Computed values

Within r2SCAN meta-GGA, Au3Pd2Ti2 in C2/m, #12 is found to have an interband ε2 (0.5 eV) of 34, an interband ε2 (0.75 eV) of 28, an interband ε2 (1 eV) of 31, an interband ε2 (1.25 eV) of 29, an interband ε2 (1.5 eV) of 28 and an interband ε2 (2 eV) of 26.
Within r2SCAN shifted to the HSE06 gap, Na7O2I3 in I4/mmm is found to have a refractive index at long wavelengths of 1.80, an electronic permittivity of 3.24, a refractive index at 589 nm of 1.85, a birefringence at long wavelengths of 0.002, a birefringence at 589 nm of 0.002 and a Abbe number of 22.
Cs3YTh2S6 in C2/m was studied in r2SCAN+rVV10, where its permittivity at 633 nm (ε1) equals 2.7 and its permittivity at 633 nm (ε2) equals 2.1.
(C2H6OS)(CHBr3) in Cc, #9 was studied in r2SCAN+rVV10, where its mean Bader charge (C) equals -0.17 e, its mean Bader charge (H) equals 0.10 e, its mean Bader charge (O) equals -1.33 e, its mean Bader charge (S) equals 1.28 e and its mean Bader charge (Br) equals -0.04 e.
Within r2SCAN + spin-orbit coupling, γ′-Co3W is found to have a spin magnetisation of 0.26 T.
Ca2Ir3PtSn4 in P-4m2 was studied in r2SCAN meta-GGA, where its mean Bader charge (Ca) equals 1.47 e, its mean Bader charge (Ir) equals -1.37 e, its mean Bader charge (Pt) equals -0.97 e and its mean Bader charge (Sn) equals 0.54 e.
InTlCsCl3 in C2/m, #12 was studied in r2SCAN+rVV10, where its mean Bader basin volume (Cs) equals 38.1 Å³, its mean Bader basin volume (Tl) equals 31.5 Å³, its mean Bader basin volume (In) equals 28.1 Å³ and its mean Bader basin volume (Cl) equals 33.3 Å³.
InCsP2O7 in P21/c, #14 was studied in r2SCAN meta-GGA, where its mean electron mass equals 0.51 m_e.
Al3AuRu2 in Cmmm, #65 was studied in r2SCAN meta-GGA, where its energy of formation equals -0.70 eV/atom.
Sc3NiCu2Zn3 in P-62m was studied in r2SCAN meta-GGA, where its colour CIELAB (L*) equals 82, its colour CIELAB (a*) equals -7, its colour CIELAB (b*) equals 7 and its colour CIELAB (C*) equals 10.
C7H10AgN3O3 in P-1, #2 was studied in r2SCAN+rVV10, where its nearest neighbours (N–H) equals 1.02 Å, its nearest neighbours (C–H) equals 1.08 Å, its nearest neighbours (O–N) equals 1.25 Å, its nearest neighbours (C–N) equals 1.34 Å and its nearest neighbours (Ag–N) equals 2.18 Å.
CeCm4N5 in R-3m was studied in r2SCAN meta-GGA, where its absorption of a small sphere in water (400 to 700 nm) equals 13 μm²/μm³ and its absorption of a small sphere in water (700 to 1350 nm) equals 6.5 μm²/μm³.
RuGd6Cl10 in P-1, #2 was studied in r2SCAN+rVV10, where its mean electron mass equals 16.00 m_e.
Within HSE06 hybrid DFT, Tl2AgPaTe4 in P2/m is found to have a calculated least direct gap of 0.99 eV, a calculated band gap with spin-orbit coupling of 0.69 eV and a calculated least direct gap with spin-orbit coupling of 0.81 eV.
Within r2SCAN meta-GGA, BaRhAl in Pnma is found to have a permittivity at 633 nm (ε1) of -2.6 and a permittivity at 633 nm (ε2) of 17.
Within r2SCAN meta-GGA, InPd2Y3 in P4/mmm, #123 is found to have a nearest neighbours (Y–Pd) of 3.01 Å and a nearest neighbours (Y–In) of 3.28 Å.
C6H4N2O4 in P21/c was studied in r2SCAN+rVV10, where its energy of formation equals -0.10 eV/atom. When it is measured, the formation enthalpy is -38.01 kJ/mol (combustion calorimetry).
C12H10N2O4S in P-1, #2 was studied in r2SCAN+rVV10, where its energy above hull equals 361 meV/atom, its cohesive energy equals 4.97 eV/atom and its density equals 1.63 g/cm³.
C6H6ClN in P21/c, #14 was studied in r2SCAN+rVV10, where its volume equals 10.2 Å³/atom. When it is measured, the volume is 10.88 Å³/atom (200 K, diffraction).
Within r2SCAN meta-GGA, Rb5AsSe4Cl2 in Amm2, #38 is found to have a r2SCAN gap without the coupling of 1.66 eV.
Zn8CaBa3 in P3m1, #156 was studied in r2SCAN meta-GGA, where its volume equals 23.7 Å³/atom.
V6GeSi in Pm-3, #200 was studied in r2SCAN meta-GGA, where its interband ε2 (0.5 eV) equals 76, its interband ε2 (0.75 eV) equals 47, its interband ε2 (1 eV) equals 40, its interband ε2 (1.25 eV) equals 45, its interband ε2 (1.5 eV) equals 33 and its interband ε2 (2 eV) equals 32.
AuIrCa6 in P-31c, #163 was studied in r2SCAN meta-GGA, where its states at the Fermi level per eV per atom of its element (Ca 3d) equals 0.45, its states at the Fermi level per eV per atom of its element (Ir 5d) equals 0.14 and its states at the Fermi level per eV per atom of its element (Au 5d) equals 0.025.
InHg2AgS4 in Cm, #8 was studied in r2SCAN+rVV10, where its elastic constant (C11) equals 77.8 GPa, its elastic constant (C12) equals 44.7 GPa, its elastic constant (C13) equals 48.6 GPa, its elastic constant (C22) equals 76.0 GPa, its elastic constant (C23) equals 46.8 GPa and its elastic constant (C33) equals 70.4 GPa.